{"formula": "thortveitite-type indium disilicate", "case": "uniaxial strain ε = +2% along [001]", "xc": "r²SCAN", "remark": "without LO-TO splitting", "top zone-centre optical mode [1/cm]": 1146, "measured": "unstrained In2Si2O7 (C2/m): highest zone-centre phonon = 1175 cm⁻¹ (infrared spectroscopy)"}
{"formula": "cubic Mg3Ga", "sg": "No. 221", "xc": "HSE", "remark": "without LO-TO splitting", "top zone-centre optical mode [1/cm]": 269}
{"formula": "trigonal AgZn2", "sg": "No. 164", "case": "at the lattice parameters of PtZn2", "xc": "r²SCAN", "remark": "without LO-TO splitting", "top zone-centre optical mode [1/cm]": 222}
{"formula": "rhombohedral Ba2LaNbO6", "sg": "No. 148", "xc": "r²SCAN", "remark": "without LO-TO splitting", "top zone-centre optical mode [1/cm]": 765}
{"formula": "Cu2Sb-type manganese aluminum germanide", "xc": "r²SCAN", "remark": "without LO-TO splitting", "top zone-centre optical mode [1/cm]": 344}
{"formula": "GaAl2N3", "sg": "Imm2", "xc": "PET-OMAD-S (machine-learned potential)", "remark": "without LO-TO splitting", "top zone-centre optical mode [1/cm]": 707}
{"formula": "tetragonal ordered Mg0.25Cd0.75Te", "sg": "No. 115", "xc": "GGA-PBEsol", "remark": "without LO-TO splitting", "top zone-centre optical mode [1/cm]": 264}
{"formula": "cubic SrCaPtCu", "sg": "No. 216", "xc": "SG4", "remark": "without LO-TO splitting", "top zone-centre optical mode [1/cm]": 186}
{"formula": "tetragonal Rh4Ni", "sg": "No. 87", "case": "at p = 10 GPa", "xc": "r²SCAN", "remark": "without LO-TO splitting", "top zone-centre optical mode [1/cm]": 252}
{"formula": "cubic zinc sulfide", "case": "sheared by +4.5% between the [110] and [001] axes", "xc": "r²SCAN", "remark": "without LO-TO splitting", "top zone-centre optical mode [1/cm]": 278, "measured": "unstrained ZnS (F-43m): highest zone-centre phonon = 278 cm⁻¹ (at 16 K, by Raman scattering)"}
{"formula": "cubic Nb3Ru", "sg": "No. 225", "case": "at p = 15 GPa", "xc": "r²SCAN", "remark": "without LO-TO splitting", "top zone-centre optical mode [1/cm]": 252}
{"formula": "cubic Zn2Si", "sg": "No. 225", "case": "biaxially strained by -1% in the (001) plane", "xc": "GGA-PBEsol", "remark": "without LO-TO splitting", "top zone-centre optical mode [1/cm]": 261}
{"formula": "orthorhombic InGa2NAs2", "sg": "No. 44", "xc": "PET-MAD-S 1.6 (machine-learned potential)", "remark": "without LO-TO splitting", "top zone-centre optical mode [1/cm]": 449}
{"formula": "orthorhombic HfSH2", "sg": "No. 31", "xc": "MACE-MPA-0 (machine-learned potential)", "remark": "without LO-TO splitting", "top zone-centre optical mode [1/cm]": 1338}
{"formula": "cubic BeZn3S4", "sg": "No. 215", "xc": "PET-OMat-S (machine-learned potential)", "remark": "without LO-TO splitting", "top zone-centre optical mode [1/cm]": 482}
{"formula": "Ga3AlNSb3", "sg": "Cm", "xc": "GGA-PBEsol", "remark": "without LO-TO splitting", "top zone-centre optical mode [1/cm]": 631}
{"formula": "tetragonal Sc3Ru2Tl", "sg": "No. 123", "xc": "r²SCAN", "remark": "without LO-TO splitting", "top zone-centre optical mode [1/cm]": 308}
{"formula": "TiZrSnS6", "sg": "Cm", "case": "-1.6% biaxial strain in the (001) plane", "xc": "rVV10", "remark": "without LO-TO splitting", "top zone-centre optical mode [1/cm]": 346}
{"formula": "fluorite-type nickel disilicide", "case": "+3% axial strain along [110] at fixed cross-section", "xc": "GFN1-xTB (tight binding)", "remark": "without LO-TO splitting", "top zone-centre optical mode [1/cm]": 181}
{"formula": "tetragonal Co2PtPdSi2", "sg": "No. 99", "case": "uniaxial strain ε = +1.5% along [110]", "xc": "r²SCAN", "remark": "without LO-TO splitting", "top zone-centre optical mode [1/cm]": 435}
{"formula": "monoclinic Ba2CdO3", "sg": "No. 15", "xc": "r²SCAN", "remark": "without LO-TO splitting", "top zone-centre optical mode [1/cm]": 567}
{"formula": "B2 NiAl", "sg": "Pm-3m", "case": "+3% shear strain between [110] and [001]", "xc": "EAM (force field)", "remark": "without LO-TO splitting", "top zone-centre optical mode [1/cm]": 343}
{"formula": "Z-phase NbCrN", "case": "uniaxial strain ε = +1% along [001]", "xc": "r²SCAN", "remark": "without LO-TO splitting", "top zone-centre optical mode [1/cm]": 569}
{"formula": "monoclinic ZrTiTa4Mo6", "sg": "No. 12", "case": "at p = 5 GPa", "xc": "r²SCAN", "remark": "without LO-TO splitting", "top zone-centre optical mode [1/cm]": 261}
{"formula": "hexagonal CrC2", "sg": "No. 191", "case": "at the lattice parameters of CrB2", "xc": "GGA-PBEsol", "remark": "without LO-TO splitting", "top zone-centre optical mode [1/cm]": 391}
{"formula": "rhombohedral Sr2OS", "sg": "No. 166", "case": "at the lattice parameters of Ba2OS", "xc": "DFT-LDA", "remark": "without LO-TO splitting", "top zone-centre optical mode [1/cm]": 268}
{"formula": "cubic Be3CdTe4", "sg": "No. 215", "xc": "GGA-PBEsol", "remark": "without LO-TO splitting", "top zone-centre optical mode [1/cm]": 477}
{"formula": "tetragonal LaCoGe3", "sg": "No. 107", "xc": "GGA-PBEsol", "remark": "without LO-TO splitting", "top zone-centre optical mode [1/cm]": 285}
{"formula": "tetragonal titanium digermanide (TiGe2)", "sg": "No. 139", "xc": "HSE", "remark": "without LO-TO splitting", "top zone-centre optical mode [1/cm]": 198}
{"formula": "tetragonal CsRbLi2S2", "sg": "No. 99", "xc": "GGA-PBEsol", "remark": "without LO-TO splitting", "top zone-centre optical mode [1/cm]": 390}
{"formula": "Bi2Te2O7", "sg": "C2/m", "case": "+2% uniaxial strain along [100]", "xc": "r²SCAN", "remark": "without LO-TO splitting", "top zone-centre optical mode [1/cm]": 713}
{"formula": "CuC2NH2Br", "sg": "P-1", "case": "-2.4% biaxial strain in the (010) plane", "xc": "HSE06+D3(BJ)", "remark": "without LO-TO splitting", "top zone-centre optical mode [1/cm]": 3227}